According to PBEsol, NbZr$_{3}$Ga$_{2}$ (space group Fmm2) has a lowest optical-branch frequency at the BZ center (negative for an imaginary mode) of 82.63 cm⁻¹, an electron-phonon mass enhancement parameter λ of 0.464 and a 300 K electron mean free path of 3.694 nm.

At the HSE06 level, Sr$_{4}$ZrPb$_{3}$O$_{12}$ (space group P$\bar{1}$) shows a calculated band gap of 2.29 eV.

At the PBEsol level, Zn4SO3 (space group P-43m) shows a V/N of 13.4 Å3/atom.

At the r2SCAN+rVV10 level, Ti$_{4}$PdHg (space group P4/mmm) shows an E$_{f}$ of -0.30 eV per atom.

When MnB2 (P6/mmm) is measured, the ordered moment is 2.6 μB (for Mn, by neutron diffraction). At the optB88-vdW level, AlB2-type manganese diboride shows an electronic density of states near the Fermi level (within about 0.4 eV) of 0.282 states/eV per atom and a maximum atom-resolved spin moment of 2.277 Bohr magnetons.

At the PET-OMAD-S+D3(BJ) (machine-learned potential) level, Cd2HgSTe2 (space group I-4m2) shows a G$_{Hill}$ of 12.93 GPa, an aggregate Young's modulus Y (VRH) of 35.80 GPa, an elastic stiffness coefficient c$_{11}$ of 77.12 GPa, an elastic stiffness coefficient c$_{12}$ of 32.78 GPa, an elastic stiffness coefficient c$_{13}$ of 46.45 GPa and an elastic stiffness coefficient c$_{33}$ of 59.12 GPa.

At the r²SCAN level, AlB$_{3}$N$_{4}$ (space group P$\bar{4}$m2) (external pressure of 6 GPa) (remark: without LO-TO splitting) shows a highest phonon wavenumber at q = 0 (without LO–TO splitting) of 1202 cm⁻¹.

According to LDA, Te$_{2}$Se (space group P6$_{3}$mc) (+3% [1$\bar{1}$00] uniaxial strain, lateral dimensions fixed) has an energy relative to the unstrained structure of 5.429 meV per atom and an axial stress under uniaxial loading (tensile positive) of 1.972 GPa.

At the r²SCAN level, TiAl2 (space group Cmmm) (+6.75% shear strain between [100] and [001]) shows an average nearest-neighbour interatomic distance of 2.705 Å, a shortest Ti–X distance (X in the first shell) of 2.707 Å and a longest Ti bond length in the first coordination shell of 2.989 Å.

At the PET-OMat-S (machine-learned potential) level, Zn$_{7}$S$_{4}$Se$_{3}$ (space group R3m) shows an E$_{f}$ of -0.76 eV per atom.

At the WC level, ZnAgGaTe3 (space group Cm) (remark: doubtful: it includes the strain energy of another functional's geometry) shows an E$_{f}$ of -0.27 eV per atom.

At the r2SCAN+D3(BJ)-ATM level, Ga5BP6 (space group Pmm2) shows a harmonic average of the effective mass of holes over crystal directions of 0.240 m_0.

At the HSE12 level, MnGa$_{2}$In$_{6}$ (space group P$\bar{6}$2m) shows a V/N of 23.8 Å3/atom.

According to rVV10, IBr$_{3}$ (space group P$\bar{1}$) (remark: without LO-TO splitting) has a highest phonon wavenumber at q = 0 (without LO–TO splitting) of 202 cm⁻¹.

According to HSE06, Hf3SnSe5Te3 (space group P3m1) has an electronic density of states near the Fermi level (within about 0.4 eV) of 0.140 states/eV per atom.

At the SCC-DFTB (tight binding) level, hcp silver (strained +2.25% in shear between [0001] and [11$\bar{2}$0]) shows an electronic density of states near the Fermi level (within about 0.2 eV) of 0.344 states/eV per atom, an average v$_{F}$ of 11.39 10⁵ m/s, an energy relative to the unstrained structure of 0.115 meV per atom and a stress in shear of 0.224 GPa.

According to RPA@r2SCAN, ZrPtSe$_{2}$Te$_{2}$ (space group P3m1) has an E$_{f}$ of -0.81 eV per atom.

According to PBEsol, Ag$_{3}$VS$_{3}$Se (space group R3m) has an E$_{f}$ of -0.37 eV per atom.

At the BEEF-vdW level, CsGeSb (space group P3m1) shows a V/N of 38.5 Å3/atom.

According to r2SCAN+SOC, BaAuSn (space group P6$_{3}$/mmc) (under biaxial strain of +1.5% in the (11$\bar{2}$0) plane, other dimensions fixed) has an electronic density of states near the Fermi level (within about 0.2 eV) of 0.954 states/eV per atom, an energy relative to the unstrained structure of 4.302 meV per atom and a mean in-plane normal stress in the tension-positive convention of 1.381 GPa.

At the r²SCAN level, calcium hexafluorotitanate (space group Fm$\bar{3}$m) (uniaxial strain ∥ [110]: -1%) (remark: without LO-TO splitting) shows a highest phonon wavenumber at q = 0 (without LO–TO splitting) of 656 cm⁻¹.

According to LDA, LaCu2Si2 (space group Fmmm) has a V/N of 16.2 Å3/atom.

At the PBEsol level, VAlO2 (space group R-3m) shows an electronic density of states near the Fermi level (within about 0.2 eV) of 0.550 states/eV per atom, an average v$_{F}$ of 2.850 10⁵ m/s, a G$_{Hill}$ of 92.15 GPa, an aggregate Young's modulus Y (VRH) of 237.2 GPa, an elastic stiffness coefficient c$_{11}$ of 268.7 GPa and an elastic stiffness coefficient c$_{12}$ of 102.0 GPa.

At the r²SCAN level, TaNb$_{6}$Pd (space group I4/mmm) shows an electronic density of states near the Fermi level (within about 0.2 eV) of 0.774 states/eV per atom.